C16 Zr2Ni (I4/mcm) / DFT-LDA (remark: doubtful: it includes the strain energy of another functional's geometry) / formation energy -0.3 eV per atom [experiment: formation enthalpy = -93.61 kJ/mol (298 K, direct synthesis calorimetry)]